[DFT (PBEsol)] monoclinic SrSnP (P21/m): cell parameter a = 4.150 Å, b = 4.122 Å, length of lattice vector c = 9.748 Å, D_calc = 4.837 g/cm³, mean nearest-neighbor separation = 2.792 Å, average distance d_avg from P to the 2 nearest atoms = 2.320 Å
[MACE-MPA-0 (machine-learned potential)] tetragonal Rb2ZnCl2Br2 (I4/mmm): G_Hill = 7.50 GPa, Hill Young's modulus EH = 19.44 GPa, second-order elastic constant C11 = 28.84 GPa, second-order elastic constant C12 = 10.08 GPa, second-order elastic constant C13 = 9.89 GPa, second-order elastic constant C33 = 25.33 GPa
[HSE12+SOC] 1T-TiTe2 (P-3m1): electronic DOS in a window of about ±0.4 eV centered on the Fermi energy = 0.261 states/eV per atom
[DFT (PBEsol)] monoclinic CsMgAuSeS (C2/m): low-frequency dielectric constant = 10.2
[vdW-DF2] NbTi3C4 (Pmmm): calculated electronic band gap = 0.00 eV
[r2SCAN meta-GGA] monoclinic V4Cr2N3 (C2): formation energy from the elements = -0.81 eV/atom
[HSE06 hybrid DFT] AgInGeSe4 (I-4) (remark: without LO-TO splitting): highest Γ-point phonon frequency = 281 cm^-1
[r²SCAN+rVV10] monoclinic Si2STeSe2 (Cm): calculated electronic band gap = 1.72 eV
[N12-SX] CsCl-type CoGa, +3% biaxial strain in the (111) plane: average volume per atom = 12.0 Å³/atom; vs experiment: unstrained CoGa (Pm-3m): volume = 11.98 Å³/atom (diffraction)
[SevenNet-l3i5 (machine-learned potential)] HfV2SiC4 (P3m1) (remark: doubtful: it relaxed to a cell whose proportions differ from the given one's by over 8%): second-order elastic constant C44 = 44.33 GPa, Poisson's ratio νH in the Hill approximation = 0.392
[PET-OMAD-S (machine-learned potential)] Au2In2Sb (P-3m1), -4.5% uniaxial strain along [11-20], other dimensions held (remark: without LO-TO splitting): highest Γ-point phonon frequency = 156 cm^-1
[DFT (PBEsol)] trigonal Mg2Cd4SeTe5 (P3m1): G_Hill = 13.43 GPa, Hill Young's modulus EH = 36.34 GPa, second-order elastic constant C11 = 63.06 GPa, second-order elastic constant C12 = 32.19 GPa, second-order elastic constant C13 = 28.43 GPa
[r2SCAN meta-GGA] rhombohedral MgHg2Zn2Te5 (R3m): calculated direct band gap = 0.652 eV
[r2SCAN meta-GGA] HgIn2Te3Se (Cm): hole conductivity effective mass (directional harmonic mean) = 0.483 m_e, frequency of the highest optical mode at Γ in the computed cell = 190.2 cm^-1, energy relative to the composition-weighted average of HgIn2Se4 and HgIn2Te4 in their P-42m forms = 7.115 meV atom⁻¹
[r2SCAN meta-GGA] Ra2YBiO6 (C2/m) (remark: doubtful): aggregate shear-wave velocity VS = 2.984 km/s, Debye temperature from elastic constants = 388.2 K
[r2SCAN meta-GGA] cubic MgZn7Si4 (P-43m): formation energy from the elements = 0.09 eV/atom